Calculated properties

DSH predicts that Al2GeO5 (space group Cmcm) has a calculated minimum direct energy gap of 7.917 eV.
HSE06+D3(BJ) gives BaSn2N2 (space group R-3m) a calculated minimum direct energy gap of 0.632 eV.
HISS gives Sc2H2IBr3 (space group P3m1) a calculated minimum direct energy gap of 3.430 eV.
HSE06 predicts that Sr3Al2As4 (space group C2/c) has a calculated minimum direct energy gap of 1.813 eV.
DD-RSH-CAM gives CaSn2Te3 (space group P-3m1) a calculated minimum direct energy gap of 0.839 eV.
HSE06+D3 predicts that ε-InSe (+1.5% uniaxial strain along [11-20], other dimensions held) has a calculated minimum direct energy gap of 1.100 eV, a strain energy of 1.364 meV/atom and a uniaxial stress (tension positive) of 0.980 GPa. Experimentally, unstrained InSe (P-6m2) has a band gap of 1.31 eV (4 K, near-band-edge photoluminescence peak).
HSE06 gives ZnGa2SiAs4 (space group I-42m) (+2% biaxial strain in the (100) plane, other dimensions held) a calculated minimum direct energy gap of 1.281 eV, a strain energy of 9.030 meV/atom and a mean in-plane stress (negative in compression) of 3.100 GPa.
PBEsol gives Li7TaO6 (space group R3) (-1.2% biaxial strain in the (0001) plane) a calculated minimum direct energy gap of 4.748 eV.
r²SCAN predicts that SrPb2O2Cl2 (space group C2/m) has a calculated minimum direct energy gap of 2.909 eV.
r²SCAN+rVV10 predicts that MgTl2O2 (space group R-3m) has a calculated minimum direct energy gap of 1.382 eV.
WC gives CrN2 (space group P-6m2) a calculated minimum direct energy gap of 0.969 eV.
r²SCANh predicts that Sr2ScO3Cl (space group P4/nmm) has a calculated minimum direct energy gap of 5.692 eV.
DD-r²SCANH gives ZrSSe (space group P21/m) a calculated minimum direct energy gap of 1.690 eV.
HSE06 gives Zn2Ga2O5 (space group R3m) (+3% biaxial strain in the (10-10) plane) a calculated minimum direct energy gap of 2.725 eV, a strain energy of 14.12 meV/atom and a mean in-plane stress (negative in compression) of 6.835 GPa.
r²SCAN0 gives In2Ga2AsP3 (space group R3m) (at 2 GPa) a calculated minimum direct energy gap of 1.688 eV.
B1WC gives Na2HgSiS3Se (space group Cm) a calculated minimum direct energy gap of 2.616 eV.
HSE06 predicts that TlSe-type TlInTe2 (at 3 GPa) has a calculated minimum direct energy gap of 0.821 eV.
HSE06 gives Na3PS3 (space group R3m) a calculated minimum direct energy gap of 3.702 eV.
SCAN0 gives Mg2GeZnO4 (space group Pmm2) (on the lattice of Mg2SnZnO4) a calculated minimum direct energy gap of 4.247 eV.
HSE06 gives h-BN (space group P63/mmc) (+1.5% shear strain between [0001] and [1-100]) a calculated minimum direct energy gap of 6.000 eV. In experiments on BN (hexagonal (layered), P63/mmc), the smallest direct gap is 6.42 eV (film, 300 K, photocurrent excitation spectroscopy).
DSH gives PoAlGaSe4 (space group I-4) a calculated minimum direct energy gap of 2.822 eV.
PBEsol predicts that cubic spinel Zn2GeO4 has a calculated minimum direct energy gap of 1.403 eV. In the lab, Zn2GeO4 (R-3) shows a band gap of 4.9 eV (300 K).
DD-PBE0 gives ZrAuGa (space group F-43m) a calculated minimum direct energy gap of 0.785 eV.
r²SCAN+D3(BJ) gives AlB2N3 (space group P-4m2) a calculated minimum direct energy gap of 3.926 eV.